Computed values

Li2SiS3 (Cmc21) by DSH => theoretical smallest direct gap 5.313 eV
CuGa2AsS2 (I-4m2), +2% strain applied along the [100] axis by HISS => theoretical smallest direct gap 1.567 eV, energy relative to the unstrained cell 3.043 meV/atom, uniaxial stress, positive in tension 2.425 GPa
Y2ScInN4 (Cmmm) by PBEsol => theoretical smallest direct gap 0.758 eV
Ga4NP3 (P-4m2) by GW (G₀W₀@r²SCAN) => theoretical smallest direct gap 1.448 eV
CaGeO3 perovskite (Pnma), -0.5% strain applied along the [001] axis by HISS => theoretical smallest direct gap 4.968 eV
MgAgCl3 (R-3) by HSE06 => theoretical smallest direct gap 4.561 eV
LaScInN3 (P2/m), on the lattice of YScInN3 by HISS => theoretical smallest direct gap 1.605 eV
Mg2Hg2Se3Te (R3m) by r²SCANh => theoretical smallest direct gap 0.879 eV
Sb4SSe3Te2 (R3m) by HSE06+D3(BJ) => theoretical smallest direct gap 0.457 eV, hole mass (harmonic mean over directions) 0.172 m_e
GaBNP (P3m1) by TASK => theoretical smallest direct gap 0.997 eV
Ga2SeTe2 (Imm2), at a pressure of 2 GPa by HISS => theoretical smallest direct gap 2.271 eV; vs expt.: Ga2SeTe2 (defect zincblende with ordered vacancy planes, F-43m) at ambient pressure: band gap = 1.22 eV (optical transmission and reflectance)
BaLaH5 (C2/c) by HSE06 => theoretical smallest direct gap 3.136 eV
CaIrO3-type MgGeO3, under biaxial strain of +1% in the (100) plane, other dimensions fixed by HSE12 => theoretical smallest direct gap 5.119 eV; vs expt.: unstrained MgGeO3 (Pbca): optical gap = 5.68 eV (polycrystal, 295 K, diffuse reflectance)
CsRb2Ir3S6 (Cm), +2% biaxial strain in the (001) plane by HSE06 => theoretical smallest direct gap 2.479 eV, energy relative to the unstrained cell 10.25 meV/atom, mean in-plane stress, positive in tension 3.734 GPa
TeSe2 (C2), +1.6% [010] uniaxial strain, lateral dimensions fixed by rVV10 (remark: doubtful: it relaxed to a cell whose proportions differ from the given one's by over 8%) => theoretical smallest direct gap 0.414 eV
BaSnSSe (Pmm2), fixed SrSnSSe cell by HSE06 => theoretical smallest direct gap 0.442 eV
Bi2VSbO8 (I-4), at a pressure of 20 GPa by DD-r²SCANH => theoretical smallest direct gap 3.337 eV
ZrS2 (R-3m), +2% biaxial strain in the (0001) plane, other dimensions held by v2-sregTM => theoretical smallest direct gap 1.563 eV
GaAsS4 (I-4) by r2SCAN => theoretical smallest direct gap 2.469 eV
CsAlSe3 (Cc), under biaxial strain of +1.6% in the (001) plane, other dimensions fixed by B3LYP => theoretical smallest direct gap 3.169 eV
B2PN (R3m) by HSE06 => theoretical smallest direct gap 2.396 eV
Cs2RbRhCl6 (Fm-3m) by HSE06 => theoretical smallest direct gap 3.540 eV
InTaO4 (C2/m) by r2SCAN => theoretical smallest direct gap 4.582 eV
Ca4BiTeSBr (I-4m2) by HSE06 => theoretical smallest direct gap 1.923 eV
HfTiO4 (I41/amd) by HSE06 => theoretical smallest direct gap 5.244 eV
MgIn2Se4 (R-3m) by M06-SX => theoretical smallest direct gap 1.636 eV
KBrCl2 (R-3m), shear strain of +3% between the [1-100] and [0001] directions by HSE06 => theoretical smallest direct gap 4.003 eV, energy relative to the unstrained cell 0.058 meV/atom, shear stress 0.016 GPa
β-CuCNS (P63mc), shear strain of +5.4% between the [0001] and [1-100] directions by DD-r²SCANH => theoretical smallest direct gap 4.312 eV; vs expt.: CuCNS (rhombohedral beta-CuCNS, R3m): smallest direct gap = 3.84 eV (film, UV-vis absorption)
SnMoS4 (R3m) by r²SCANh+SOC => theoretical smallest direct gap 1.413 eV
CO2 (Pnma), at a pressure of 2 GPa by r²SCAN+D3(BJ)-ATM => theoretical smallest direct gap 7.545 eV
C2ClNO (P-1), at a pressure of 1.5 GPa by r²SCAN+D3(BJ)-ATM => theoretical smallest direct gap 3.470 eV
KLiPdCl6 (P312), -2.4% biaxial strain in the (11-20) plane, other dimensions held by DD-RSH-CAM => theoretical smallest direct gap 4.210 eV